Calculated properties

| compound | symmetry | case | theory | remark | result | experiment |
|---|---|---|---|---|---|---|
| Co₃Pt₆CuNi₂ | C2/m | - | DFT-r2SCAN | - | crystallographic density Dx 15.77 g/cm3; mean nearest-neighbour distance 2.627 Å; unit cell dimension a 4.669 Å; unit cell dimension b 8.088 Å; length of lattice vector c 8.665 Å; conventional unit-cell parameter β 100.3 degrees | - |
| Y₂Mn₃NiGe₄ | C222 | - | DFT-PBEsol | - | mixing energy relative to YMn₂Ge₂ and YNi₂Ge₂ in the I4/mmm structure 25.11 meV atom⁻¹; νH 0.283; speed of sound (longitudinal, polycrystalline) 5.386 km s⁻¹; isotropic aggregate VS 2.961 km s⁻¹; θD from the mean sound velocity 390.1 K | - |
| Zr₆MnFe₂Rh₃ | Cmmm | - | DFT-PBEsol | doubtful: it relaxed to a cell whose proportions differ from the given one's by over 8% | formation energy per atom -0.5 eV per atom | - |
| RbNaZnS₂ | C2/c | under +3.6% shear between [010] and [100] | DFT (LDA) | - | computed smallest valence-to-conduction band gap at the same k-point 2.199 eV | - |
| Hf₃Pd | P4/mmm | - | DFT-r2SCAN | without LO-TO splitting | highest phonon wavenumber at q = 0 (without LO–TO splitting) 156 cm-1 | - |
| NbTi4Mo | P3m1 | - | rMS-RPBEl | - | electronic density of states near the Fermi level (within about 0.2 eV) 1.463 states/eV per atom | - |
| Ba₂CaTe₃ | P-3m1 | - | DFT-PBEsol | - | εs 13 | - |
| LuSc₂In₂N₅ | Imm2 | - | DFT-HSE06 | - | computed band gap 2.3 eV | - |
| Nb₂Ni₃Co | R-3m | under 2.5 GPa pressure | DFT-PBEsol | - | softest optical mode frequency at q = 0 (negative if unstable) -33.01 cm-1 | - |
| TaCo₂Al | Fm-3m | -2.25% (001) biaxial strain, out-of-plane dimension fixed | DFT-r2SCAN | - | computed band gap 0.0 eV | - |
| VNbCN | R-3m | - | HSE03 | - | computed band gap 0.0 eV | - |
| KNaGa2Si2 | P4mm | - | DFT (LDA) | doubtful | electronic density of states near the Fermi level (within about 0.2 eV) 0.141 states/eV per atom | - |
| MgTi₂O₄ spinel | Fd-3m | +1% isotropic strain within the (110) plane | PBEsol+DMFT | - | largest lasting magnetic moment of any d shell in the paramagnetic regime 0.496 μ_B; largest instantaneous d-shell magnetic moment 1.368 μ_B; quasiparticle mass renormalization 1.790 | - |
| CsCl₂ | I4/mmm | uniaxially strained by -1.5% along [100], zero transverse strain | DFT-r2SCAN | - | softest optical mode frequency at q = 0 (negative if unstable) 21.31 cm-1; mean electronic dielectric constant ε∞ 3.006; long-wavelength index of refraction (isotropic average) 1.734 | - |
| Al₂BAs₃ | I-4m2 | +1.5% isotropic strain within the (001) plane | DFT-r2SCAN | - | softest optical mode frequency at q = 0 (negative if unstable) 95.98 cm-1; direction-averaged lattice contribution to the thermal conductivity at 300 K 39.52 W/m·K; κ_lat ⊥ c at 300 K 44.53 W/m·K; orientation-averaged phonon thermal conductivity at 300 K for isotopically pure material 39.72 W/m·K | - |
| CsK2Cl3 | P-3m1 | - | N12 | - | softest optical mode frequency at q = 0 (negative if unstable) 50.44 cm-1 | - |
| MnGa₄ | Im-3m | -1% isotropic strain within the (001) plane | PET-OMat-S (machine-learned potential) | - | maximum phonon frequency at Γ (simulation cell) 321.1 cm-1; strain energy Es 1.886 meV atom⁻¹; average in-plane normal stress (+ tensile, − compressive) -1.688 GPa | - |
| Ge₂SSe | I4₁/amd | under 2 GPa pressure | DFT-r2SCAN | - | cell volume per atom 20 Å³/atom | - |
| Y₄ZrAl₅ | P4/mmm | - | DFT-HSE06 | - | computed band gap 0.0 eV | - |
| Ta₃C₂ | P-3m1 | - | DFT-HSE06 | - | computed band gap 0.0 eV | - |
| CaZn₇O₈ | P3m1 | +0.75% isotropic strain within the (10-10) plane | SevenNet-l3i5 (machine-learned potential) | - | strain energy Es 0.656 meV atom⁻¹; average in-plane normal stress (+ tensile, − compressive) 1.080 GPa | - |
| α-lithium oxide | - | uniaxially strained by +4.5% along [001], zero transverse strain | DFT-HSE06 | without LO-TO splitting | highest phonon wavenumber at q = 0 (without LO–TO splitting) 538 cm-1 | unstrained Li2O (antifluorite, Fm-3m): highest zone-centre phonon = 520 cm⁻¹ (powder, Raman spectroscopy) |
| AlNb₂Mo₂W | Cm | - | DFT-r2SCAN | - | bulk modulus B 214 GPa | - |
| Sc3Ru2Ga | P4/mmm | - | DFT-r2SCAN | - | phonon-limited basal-plane resistivity at 300 K 8.362 μΩ cm; c-axis ρe-ph at 300 K 21.93 μΩ cm; dimensionless electron–phonon coupling λel-ph 0.280; electron MFP at 300 K 12.59 nm | - |
| Ta2O3 | C2/c | - | SCAN+rVV10 | - | electronic density of states near the Fermi level (within about 0.2 eV) 0.183 states/eV per atom | - |
| Sr2MgAl | P4mm | - | SevenNet-0 (machine-learned potential) | - | Voigt–Reuss–Hill shear modulus 7.03 GPa; VRH-averaged elastic modulus E 18.30 GPa; c11 23.46 GPa; c12 13.61 GPa; c13 8.47 GPa; c33 29.67 GPa | - |
| PtSBr₂ | P2₁/m | +2% isotropic strain within the (100) plane | r²SCAN+rVV10 | - | softest optical mode frequency at q = 0 (negative if unstable) 36.35 cm-1 | - |
| HfSc₂Mn₃Ge₃ | Amm2 | - | HSE12s | - | cell volume per atom 18 Å³/atom | - |
| GaAl₇As₈ | P3m1 | - | DFT-r2SCAN | - | crystallographic density Dx 3.893 g/cm3; mean nearest-neighbour distance 2.456 Å; unit cell dimension a 4.005 Å; length of lattice vector c 26.35 Å; mean As-site bond distance (CN = 4) 2.458 Å | - |
| BaPdInSn₂ | I4mm | - | LDA (VWN) | - | electronic density of states near the Fermi level (within about 0.2 eV) 0.387 states/eV per atom | - |
| Ti₂CN | P3m1 | - | optB88-vdW | doubtful: it includes the strain energy of another functional's geometry | formation energy per atom -1.5 eV per atom | - |
| TaTi₂MoP₄ | Pmm2 | - | DFT-r2SCAN | - | crystallographic density Dx 6.729 g/cm3; mean nearest-neighbour distance 2.493 Å; unit cell dimension a 3.241 Å; unit cell dimension b 3.303 Å; length of lattice vector c 11.44 Å; mean Ti-site bond distance (CN = 6) 2.504 Å | - |